With GGA-PBE, we obtain for MnMoGe2 (P21) (-2% biaxial strain in the (001) plane) a cell volume per atom of 15 A^3/atom.

In the lab, Ta2C (P-3m1) shows a volume of 13.77 Å³/atom (293 K, diffraction). With GGA-PBE, we obtain for ditantalum carbide (R-3m) a cell volume per atom of 14 A^3/atom.